Q: What does r²SCAN give for strontium hexafluorogermanate (SrGeF6) (Fm-3m, cubic) (+2.4% biaxial strain parallel to (111), zero out-of-plane strain)?
A: The ε_s is 4.6.

Q: What does SCAN give for TiNb2TaN4 (P3m1, trigonal) (remark: doubtful: it includes the strain energy of another functional's geometry)?
A: The formation energy per atom is -1.38 eV/atom.

Task: estimate the PBEsol result for Pb2AcNaSe4 (I4/mmm, tetragonal).
Answer: softest optical mode frequency at q = 0 (negative if unstable) 38.49 1/cm

Q: What does PBEsol give for BiCd2ScO6 (R3, rhombohedral) (remark: doubtful)?
A: The ε_s is 20.1.

Task: estimate the vdW-DF-cx result for Cs2Pb2Br3Cl3 (Cm).
Answer: direction-averaged hole mass m_h (harmonic mean) 0.872 m_0

Task: estimate the PBEsol result for TiIrGeSi (P4mm).
Answer: elastic constant C44 47.69 GPa, Drude plasma energy ħω_p averaged over directions 4.603 eV, ab-plane unscreened plasma frequency 4.769 eV, ħω_p,c 4.251 eV, direction-averaged resistivity scaling figure of merit (ρ_0λ) 11.92 10⁻¹⁶ Ω m² and basal-plane ρλ 11.56 10⁻¹⁶ Ω m²

Task: estimate the OFR2 result for AgTcF6 (R-3, rhombohedral).
Answer: calculated bandgap 0.00 eV

Task: estimate the r2SCAN-L result for AlZn7 (Fm-3m, cubic).
Answer: electronic DOS in a window of about ±0.2 eV centered on the Fermi energy 0.277 states/eV per atom

Q: What does HSE06 give for LaZrAg2Sb2 (P-3m1)?
A: The calculated bandgap is 0.00 eV.

Q: What does DD-RSH-CAM give for GaNaCs2H6 (Fm-3m, cubic)?
A: The calculated bandgap is 3.15 eV.

Task: estimate the HSE06 result for InLaSe2 (R3m, rhombohedral).
Answer: softest optical mode frequency at q = 0 (negative if unstable) 37.78 1/cm

Q: What does PBEsol give for ZnCdGeSe4 (I-4, tetragonal) (ε_[100] = +2.4%, uniaxial)?
A: The mean atomic volume is 24.8 Å³/atom.

Q: What does HSE06 give for A15 trivanadium silicide (-3% strain along [110], no Poisson relaxation)?
A: The calculated bandgap is 0.00 eV.
When unstrained V3Si (Pm-3n) is measured, the band gap is 0 eV (a metal, no gap).

Q: What does HSE06 give for Mg2Sr3BaAs4 (Cm, monoclinic)?
A: The formation energy per atom is -1.19 eV/atom.

Task: estimate the HSE06 result for SnZnAg2Te4 (I-42m, tetragonal).
Answer: formation energy per atom -0.32 eV/atom

Q: What does PBEsol give for BiGaS3 (P21/m)?
A: The softest optical mode frequency at q = 0 (negative if unstable) is 33.28 1/cm, the ε_∞ (isotropic average) is 8.017, the average lattice thermal conductivity at room temperature is 2.671 W m-1 K-1, the isotopically pure lattice thermal conductivity κ_pure at room temperature, averaged over x, y and z is 2.683 W m-1 K-1 and the direction-averaged n(0) is 2.831.

Task: estimate the PBEsol result for Zn2TeSe (Cm, monoclinic) (+2.4% biaxial strain parallel to (001), zero out-of-plane strain).
Answer: mean NN distance 2.512 Å and distance from selenium to the closest atom in its first coordination shell 2.439 Å

Q: What does PET-OMAD-S (machine-learned potential) give for In4N2PAs (I-4) (-1.5% biaxial strain in the (001) plane)?
A: The mean atomic volume is 20.1 Å³/atom.

Task: estimate the r2SCAN+SOC result for CoTa2 (I4/mcm, tetragonal).
Answer: mean atomic volume 15.3 Å³/atom
Measurements on it find a volume of 15.49 Å³/atom (diffraction).

Q: What does r2SCAN+SOC give for SnSc2Se4 (C2/m, monoclinic)?
A: The mean atomic volume is 26.6 Å³/atom.

Task: estimate the LAK result for HfZrCu2 (P4mm).
Answer: formation energy per atom -0.12 eV/atom

Task: estimate the r²SCAN result for AgRhMg4 (P4/mmm, tetragonal).
Answer: ρλ along the c-axis 16.98 10⁻¹⁶ Ω m²

Task: estimate the HSE06 result for PbCdSn2Se4 (P2/m) (+1.5% uniaxial strain along [100], other dimensions held).
Answer: strain energy 1.411 meV/atom and σ (uniaxial, tension positive) 1.192 GPa

Task: estimate the HSE06 result for Al3P2As (P3m1).
Answer: calculated bandgap 2.05 eV